First-principles data

According to DFT (PBE), ordered Hf0.2Zr0.4Ti0.4N (C2/m) ((001) plane strained biaxially by +2%) has an average volume per atom of 11.4 Å³/atom.
According to DFT (PBE), Cr2HF (P-4m2) (remark: not the ground state) has an average volume per atom of 10.7 Å³/atom.
According to SevenNet-l3i5 (machine-learned potential), CN2NbTi2 (P3m1) has an average volume per atom of 10.3 Å³/atom.
At the DFT (PBEsol) level, CuGaS2 (copper gallium disulfide) (P3m1) ((0001) plane strained biaxially by +2%) shows an average volume per atom of 19.3 Å³/atom. Measurements on unstrained CuGaS2 (I-42d) find a volume of 18.75 Å³/atom (diffraction).
According to r2SCAN meta-GGA, HfO6SnSr2 (Fm-3m) has an average volume per atom of 13.7 Å³/atom.
At the r2SCAN+D3(BJ) level, S4Se2Sn3 (Cm) shows an average volume per atom of 24.1 Å³/atom.
According to SevenNet-l3i5 (machine-learned potential), LaTaO4 (Cmmm) has an average volume per atom of 15.1 Å³/atom. As measured, LaTaO4 (Cmc21) has a volume of 13.63 Å³/atom (diffraction).
According to DFT (PBE), chalcopyrite CuInSe2 (I-42d) has an average volume per atom of 25.4 Å³/atom. Experimentally, CuInSe2 (I-42d) has a volume of 24.30 Å³/atom (293 K, diffraction).
At the r2SCAN meta-GGA level, C3Ta2Ti (Immm) shows an average volume per atom of 10.8 Å³/atom.
According to DFT (PBE), NbO6Pb2Ti (P4mm) has an average volume per atom of 13.1 Å³/atom.
At the r2SCAN meta-GGA level, Al10NbW (P312) ((0001) plane strained biaxially by +2%) shows an average volume per atom of 16.0 Å³/atom.
According to PET-OMat-S (machine-learned potential), ordered In0.6Ga0.4N (Cm) (+0.75% [010] uniaxial strain) has an average volume per atom of 14.3 Å³/atom.
At the TPSS level, Ga4PAs3 (Pm) shows an average volume per atom of 22.6 Å³/atom.
According to DFT-LDA, MoS3SeTa (P3m1) (+2% [1-100] uniaxial strain) has an average volume per atom of 18.4 Å³/atom.
According to MACE-MPA-0 (machine-learned potential), CuGaCr4S8 (F-43m) (-1% uniaxial strain along [111]) has an average volume per atom of 17.7 Å³/atom.
According to DFT (PBEsol), tetragonal lithium indium oxide (+1% [001] uniaxial strain) has an average volume per atom of 11.0 Å³/atom.
According to PET-OMat-S (machine-learned potential), GeSe8Ti3 (P-4m2) (pressure: 1 GPa) has an average volume per atom of 22.0 Å³/atom.
At the PET-MAD-S 1.6 (machine-learned potential) level, wurtzite ZnSe (P63mc) (+3% biaxial strain in the (0001) plane) shows an average volume per atom of 23.8 Å³/atom. Experimentally, unstrained ZnSe (P63mc) has a volume of 22.39 Å³/atom (diffraction).
According to optB86b-vdW, IrPt3Si4 (Pm) has an average volume per atom of 15.0 Å³/atom.
According to DFT (PBE), ordered NiGe0.25Si0.75 (Pm) has an average volume per atom of 12.6 Å³/atom.
At the GFN1-xTB (tight binding) level, Si5Sn (Amm2) shows an average volume per atom of 23.4 Å³/atom.
According to MACE-MPA-0 (machine-learned potential), LiCuBi2S6 (R3) (-1.2% biaxial strain in the (0001) plane) has an average volume per atom of 21.5 Å³/atom.
At the MS2 level, Ba2RuNbO6 (P4/mmm) (+3% biaxial strain in the (110) plane) shows an average volume per atom of 14.0 Å³/atom.
At the MACE-MPA-0 (machine-learned potential) level, BaSrRhO4 (I4mm) shows an average volume per atom of 15.1 Å³/atom.
At the DFT (PBEsol) level, IrPt (R-3m) shows an average volume per atom of 14.5 Å³/atom.
At the DFT-LDA level, EuGe2 (europium digermanide) (P6/mmm) ((0001) plane strained biaxially by +1%) shows an average volume per atom of 21.6 Å³/atom.
At the PBE+D3(BJ) level, PbSnSb2 (R3m) shows an average volume per atom of 40.0 Å³/atom.
At the DFT-LDA level, CdNiO4 (Imma) (pressure: 9 GPa) shows an average volume per atom of 11.6 Å³/atom.
At the PET-OMat-S (machine-learned potential) level, HfTa4W2C7 (R3m) shows an average volume per atom of 11.2 Å³/atom.
At the r2SCAN meta-GGA level, Pt4GeSi3 (Cmc21) (+1% biaxial strain in the (001) plane) shows an average volume per atom of 15.6 Å³/atom.
At the DFT-LDA level, ordered Mg0.5Zn0.5Te (Pm) shows an average volume per atom of 30.1 Å³/atom.
At the DFT (PBEsol) level, Zr2TiNbC2Si2 (Pmm2) (+0.8% biaxial strain in the (010) plane) shows an average volume per atom of 15.2 Å³/atom.